Computed values

compound  space group  functional  formation energy [eV per atom]  measured
Ag₄Ni₅O₁₀  P3m1, no. 156  r2SCAN meta-GGA  -0.78  -
NaCo₂TeO₆  Fdd2, no. 43  r2SCAN+U  -1.33  -
Sr₃SbBr₃  R-3c, no. 167  HSEsol  -1.89  -
Tl₂CuNiCl₆  I4/mmm, no. 139  r2SCAN+U  -0.98  -
Ac₂NiMnO₆  R-3, no. 148  B3LYP  -2.79  -
VClF  Pmma, no. 51  r2SCAN+U  -2.00  -
OsAsTe  P2₁/c, no. 14  r2SCAN meta-GGA  -0.13  -
K2V2As2O  I4/mmm  r2SCAN meta-GGA  -1.12  -
Cr₃TiV₂O₁₂  Cm, no. 8  r2SCAN+U  -2.44  -
NbO  P63/mmc  DFT (PBE)  -1.63  NbO (Pm-3m): formation enthalpy = -97.2 kcal/mol, or -2.11 eV/atom
Ti₄N₅  P-1, no. 2  r2SCAN meta-GGA  -1.72  -
ScPt  Cmcm, no. 63  DFT (PBE)  -1.19  ScPt (Pm-3m): formation enthalpy = -209.6 kJ/mol
BaP₂N₄  P-31m, no. 162  DFT (PBE)  -0.82  -
WO₂I₂  C2/c, no. 15  DFT (PBE)  -1.25  -
SeO2  Ama2  r2SCAN+rVV10  -0.75  SeO2 (P42/mbc): formation enthalpy = -230 kJ/mol (298 K)
EuGeTaO6  P312  r2SCAN meta-GGA  -2.71  -